First-principles data

Crystal, Space group, System, observed, Functional, Remark, Result
WTiSi₂, Pmc2₁, -, -, r2SCAN meta-GGA, -, E_form -0.36 eV per atom
HgS, P6₃mc, (0001) in-plane biaxial strain of +1.5%, unstrained HgS (P3121): highest zone-centre phonon = 342 cm⁻¹ (Raman and infrared spectroscopy), PET-MAD-S 1.6 (machine-learned potential), without LO-TO splitting, highest optical phonon frequency at Γ 269 cm^-1